Computed values

trirutile Ta2CoO6 by BLYP => average volume per atom 12 A^3/atom; vs experimental value: volume = 11.43 Å³/atom (diffraction)
monoclinic Cu2GeS3 by rVV10 => longitudinal wave velocity v_l 5.15 km s⁻¹, S-wave velocity V_S 2.71 km s⁻¹, θ_D 333 K; vs experimental value: longitudinal speed of sound = 5.66 km/s (298 K, ultrasonic), Debye temperature = 254 K (300 K)
scheelite WCaO4 by HSEsol (remark: the highest of several in any direction) => ω_LO(q → 0) 931 cm^-1
MnTbO3 [Pnma] by r²SCAN+D4 (remark: the highest of several in any direction; with HSE06's ε∞) => ω_LO(q → 0) 735 cm^-1